DFT results

Compound & Space group & Case & Functional & Remark & Result & expt. \\
\hline
AgAlSe$_2$ (silver aluminum diselenide) & #84 & - & WC & - & calculated E$_{gap}$ 2.37 eV & AgAlSe2 (chalcopyrite, I-42d): band gap = 2.55 eV \\
MnCu$_8$ & #139 & with the lattice vectors of MnPt$_8$ & HSE06 & - & calculated E$_{gap}$ 0.00 eV & - \\
Pb2ZrTiO6 & Pm & - & r2SCAN & - & crystallographic density D$_x$ 6.646 g/cc; mean nearest-neighbor separation 1.965 angstrom; unit-cell parameter a 6.359 angstrom; lattice constant b 3.887 angstrom; cell length c 6.777 angstrom; angle β between the conventional lattice vectors a and c 104.4 deg & - \\
ordered Ga$_{0.25}$Al$_{0.75}$P$_{0.75}$As$_{0.25}$ & #25 & - & PBEsol & - & volume 20.9 Å³ per atom & - \\
HfTi$_2$N$_2$ & #71 & under 2.5 GPa pressure & HISS & - & wavenumber of the lowest-lying optical phonon at the Brillouin zone centre (negative if imaginary) 158.4 cm^-1 & - \\
cubic antiperovskite Sr$_3$PbO & - & ε$_{biax}$ = +2% in the (110) plane & r2SCAN & - & E$_{strain}$ 7.415 meV/atom; average in-plane stress (tensile positive) 2.068 GPa & - \\
ScAl$_4$Sb$_5$ & #82 & - & PBEsol & - & relative permittivity ε$_r$ (electronic contribution, averaged over directions) 11.90; orientationally averaged refractive index in the long-wavelength limit 3.449 & - \\
Ca$_4$AsTe$_2$Cl & #139 & - & PBEsol & - & formation energy per atom -1.65 eV atom⁻¹ & - \\
SrO2 & C2/c & at 10 GPa & PBEsol & - & volume 12.5 Å³ per atom & SrO2 (I4/mmm) at ambient pressure: volume = 13.76 Å³/atom (diffraction) \\
Mg$_3$NiO$_4$ & #221 & - & MACE-MPA-0+D3(BJ) (machine-learned potential) & - & volume 9.3 Å³ per atom & - \\
ordered Ga$_{0.5}$Al$_{0.5}$BN$_2$ & #160 & ε$_{biax}$ = -1% in the (0001) plane & DSH & - & calculated E$_{gap}$ 4.70 eV & - \\
Al3InN2PAs & Pmm2 & - & HSE06 & - & calculated E$_{gap}$ 0.00 eV & - \\
CaNb$_2$O$_6$ (calcium metaniobate) & #12 & ε$_{biax}$ = +0.5% in the (001) plane & PBEsol & - & volume 13.7 Å³ per atom & unstrained CaNb2O6 (Pbcn): volume = 12.41 Å³/atom (diffraction) \\
CaLaIr2 & Fm-3m & - & PBEsol & - & density of states within about 0.2 eV of the Fermi energy 0.536 states/eV per atom; average v$_F$ 6.373 10⁵ m/s; direction-averaged Drude plasma frequency 5.684 eV; direction-averaged ρλ 11.14 10⁻¹⁶ Ω m² & - \\
KBeN & #64 & - & r2SCAN & doubtful & direction-averaged hole mass m$_h$ (harmonic mean) 1.254 m0 & - \\
delafossite CuGaO2 & R-3m & at 10 GPa & r2SCAN & - & unit-cell parameter a 2.898 angstrom; cell length c 17.02 angstrom; crystallographic density D$_x$ 6.650 g/cc; mean nearest-neighbor separation 1.858 angstrom; shortest O–neighbor distance in the first coordination shell 1.825 angstrom; longest O–neighbour distance in the first coordination sphere 1.955 angstrom & CuGaO2 (R-3m) at ambient pressure: density = 6.034 g/cm³ (X-ray); CuGaO2 (delafossite, R-3m) at ambient pressure: a = 2.98, c = 17.1 Å \\
InPO$_4$ (indium(III) phosphate) & #141 & - & HSE06 & - & m$_e$* 0.37 m0 & - \\
Mg$_2$BN$_2$Cl & #15 & with the lattice vectors of Mg$_2$BN$_2$Br & HSE06 & - & calculated E$_{gap}$ 4.57 eV & - \\
RbLaIn$_2$Br$_6$ & #146 & - & GW (G₀W₀@HSE06) & - & calculated direct gap E$_g$,dir 5.421 eV & - \\
3R-silver gallium oxide & - & - & PET-OMAD-S+D3(BJ) (machine-learned potential) & - & wavenumber of the lowest-lying optical phonon at the Brillouin zone centre (negative if imaginary) 76.37 cm^-1 & - \\
CdHg$_2$SeTe$_2$ & #119 & - & PET-OMAD-S (machine-learned potential) & - & K$_0$ 43 GPa & - \\
BiInSe$_3$ & #160 & - & HSE06+D3(BJ) & - & calculated E$_{gap}$ 1.10 eV & BiInSe3 (alloy, R-3m): band gap = 0.85 eV (film, optical) \\
TaIrRhZn & I-4m2 & - & SevenNet-l3i5 (machine-learned potential) & - & wavenumber of the lowest-lying optical phonon at the Brillouin zone centre (negative if imaginary) 62.86 cm^-1 & - \\
SrAu$_2$GeS$_2$Se$_2$ & #5 & - & HISS & - & calculated E$_{gap}$ 2.30 eV & - \\
Rb$_4$AgH$_5$ & #166 & - & HSE06 & - & wavenumber of the lowest-lying optical phonon at the Brillouin zone centre (negative if imaginary) -436.0 cm^-1 & - \\
MgSnBr6 & R-3 & - & r2SCAN & - & calculated E$_{gap}$ 1.63 eV & - \\
ordered Mg$_{0.5}$Cd$_{0.25}$Hg$_{0.25}$S$_{0.5}$Se$_{0.5}$ & #25 & ε$_{biax}$ = -1.5% in the (010) plane & PBEsol & - & E$_{strain}$ 2.818 meV/atom; average in-plane stress (tensile positive) -1.172 GPa & - \\
ordered Cs$_{0.5}$Rb$_{0.5}$KAuSb & #6 & ε$_{biax}$ = -1.5% in the (001) plane & PBEsol & doubtful & relative permittivity ε$_r$ (electronic contribution, averaged over directions) 7.750; orientationally averaged refractive index in the long-wavelength limit 2.784 & - \\
AgSn$_2$ & #166 & - & PBEsol & without LO-TO splitting & ω$_{max}$(Γ) 122 cm^-1 & - \\
Al$_5$N$_3$P$_2$ & #166 & - & optPBE-vdW & - & formation energy per atom -0.67 eV atom⁻¹ & - \\
Ag$_2$ZnSnS$_4$ (silver zinc tin sulfide) & #121 & - & LAK & doubtful: it includes the strain energy of another functional's geometry & formation energy per atom -0.59 eV atom⁻¹ & - \\
Zn$_2$OS & #122 & ε$_{biax}$ = -2.4% in the (100) plane & PBEsol & - & E$_{strain}$ 6.214 meV/atom; average in-plane stress (tensile positive) -2.497 GPa & - \\